First-principles data

- InNiSb (space group Pna21): DFT-PBE volume 21.3 Å³ per atom
- Pt4GeSi3 (space group Pm): DFT-PBEsol (remark: without LO-TO splitting) highest zone-center phonon frequency 398 cm⁻¹
- epsilon-indium(II) selenide: HSE06@PBE calculated smallest direct gap 0.893 eV [experimental value: band gap 1.31 eV (4 K, near-band-edge photoluminescence peak)]
- Pd3P (space group #62), uniaxially strained by +1.6% along [010]: AM05 density of states within about 0.4 eV of the Fermi level 0.385 states/eV per atom
- delta′-NbN (space group P63/mmc): PET-OMAD-S (machine-learned potential) energy relative to the WC type structure 168.1 meV/atom
- diopside (calcium magnesium disilicate), +2% biaxial (001) strain at constant perpendicular cell length: DFT-r2SCAN mean electron effective mass 0.45 electron masses
- WMoCuAl5 (space group #123), -0.8% equibiaxial strain in (001): EAM (force field) volume 16.1 Å³ per atom
- NbSi (space group Cmmm): DFT-PBEsol volume 15.4 Å³ per atom